Computed values

crystal & symmetry & case & functional & volume per atom [A^3/atom] & experiment \\
\hline
ordered Mg$_{0.5}$Hg$_{0.5}$S & #115 & -2% (001) biaxial strain & GGA-PBE & 24.6 & - \\
Zr$_3$NbN$_4$ & #221 & - & PET-OMat-S (machine-learned potential) & 11.8 & - \\
rutile rhodium(IV) oxide & - & at 1.5 gigapascals & MACE-MPA-0 (machine-learned potential) & 10.8 & - \\
rock-salt PbTe & Fm-3m & at 3 GPa & LDA & 30.6 & PbTe (Fm-3m) at ambient pressure: volume = 33.61 Å³/atom (298 K, diffraction) \\
cubic sodium tetraselenoantimonate & - & - & r²SCAN & 26.2 & volume = 26.38 Å³/atom (diffraction) \\
W2CoB2 & Immm & - & GGA-PBE & 10.3 & volume = 10.26 Å³/atom (diffraction) \\
ordered Ge$_{0.5}$Si$_{0.5}$C & #187 & uniaxially strained by -1% along [1-100] & PBE+D3 & 15.5 & - \\
Hf$_2$CO & #160 & - & GGA-PBEsol & 15.0 & - \\
ZrS & P4/nmm & - & r²SCAN & 18.0 & volume = 19.88 Å³/atom (diffraction) \\
ordered Zn$_{0.5}$Cd$_{0.5}$Te & #115 & - & PET-OMAD-S (machine-learned potential) & 31.0 & - \\
AlB$_2$N$_2$P & #119 & uniaxially strained by -1.2% along [100] & GGA-PBEsol & 9.2 & - \\
A15 V$_3$Ir & #223 & - & LAK & 13.8 & volume = 13.70 Å³/atom (diffraction) \\
Mg3Sb2 & P-3m1 & at 4 GPa & PBE+D4 & 24.4 & Mg3Sb2 (P-3m1) at ambient pressure: volume = 26.18 Å³/atom (diffraction) \\
Zr$_2$HfC$_3$ & #164 & - & rev-vdW-DF2 & 12.9 & - \\
α-GeTe & R3m & -1% uniaxial strain along [1-100] & GGA-PBE & 29.2 & unstrained GeTe (Fm-3m): volume = 26.81 Å³/atom (diffraction) \\
NbTaMo & #107 & - & r²SCAN & 17.1 & - \\
rock-salt barium monosulfide & #225 & - & PBE+D3(BJ) & 32.4 & volume = 32.58 Å³/atom (diffraction) \\
Ba$_2$Mg$_4$BiAs$_3$ & #8 & - & LDA & 27.3 & - \\
ordered Mg$_{0.5}$Cd$_{0.5}$S & #115 & - & LDA & 22.9 & - \\
wurtzite gallium mononitride & #186 & at 3 gigapascals & GGA-PBEsol & 11.2 & GaN (P63mc) at ambient pressure: volume = 11.52 Å³/atom (diffraction) \\
spinel HgAl$_2$S$_4$ & - & - & GGA-PBEsol & 19.4 & HgAl2S4 (I-4): volume = 22.07 Å³/atom (diffraction) \\
Re & Fm-3m & - & r²SCAN & 14.7 & Re (P63/mmc): volume = 14.71 Å³/atom (diffraction) \\
AuCuIn$_2$ & #164 & - & PET-MAD-S 1.6 (machine-learned potential) & 20.5 & - \\
ordered Sn$_{0.25}$Si$_{0.75}$ & #42 & +1% (001) biaxial strain & MACE-MPA-0 (machine-learned potential) & 25.4 & - \\
B2 LuAu & Pm-3m & - & GGA-PBE & 21.8 & volume = 21.35 Å³/atom (diffraction) \\
heazlewoodite (trinickel disulphide) & - & - & GGA-PBE & 13.5 & volume = 13.60 Å³/atom (diffraction) \\
CrB-type scandium monosilicide & #63 & - & PET-OMAD-S (machine-learned potential) & 17.6 & - \\
LiZnGe & #186 & - & r²SCAN & 16.2 & LiZnGe (P-6m2): volume = 16.49 Å³/atom (diffraction) \\
α-nickel sulphide & - & - & PET-OMAD-S (machine-learned potential) & 12.7 & volume = 13.71 Å³/atom (300 K, diffraction) \\
cubic aluminum monophosphide & - & - & PET-OMat-S+D3(BJ) (machine-learned potential) & 20.3 & - \\
wurtzite CdS & P63mc & - & PET-OMat-S (machine-learned potential) & 26.2 & volume = 25.12 Å³/atom (diffraction) \\
rock-salt ZrC & Fm-3m & - & PET-OMat-S (machine-learned potential) & 13.1 & volume = 12.98 Å³/atom (298 K, diffraction) \\